We ran PET-OMat-S (machine-learned potential) on orthorhombic Fe5Pt4Ni intermetallic (No. 47) and found that its volume is 13 Å³/atom.
We ran r2SCAN meta-GGA on rhombohedral gallium phosphide (GaP) (No. 166) and found that its volume is 20 Å³/atom. When GaP (F-43m) is measured, the volume is 20.24 Å³/atom (diffraction).
When trigonal cadmium mercury telluride (Cd5HgTe6) (No. 157) is calculated with GGA-PBEsol, the volume is 34 Å³/atom.
When TiSiGe (Fdd2) is calculated with r2SCAN meta-GGA, the volume is 15 Å³/atom.
When SrNiS2O (Cmcm) is calculated with r2SCAN meta-GGA, the volume is 17 Å³/atom.
We ran HSE06 hybrid DFT on monoclinic rubidium beryllium iodide (RbBeI3) (No. 12) and found that its volume is 41 Å³/atom.
We ran r2SCAN meta-GGA on Cs2Li3Br5 (C2/m) and found that its volume is 31 Å³/atom.
When monoclinic strontium nickel tin nitride (Sr2Ni2Sn2N) (No. 12) is calculated with SevenNet-l3i5 (machine-learned potential), the volume is 22 Å³/atom.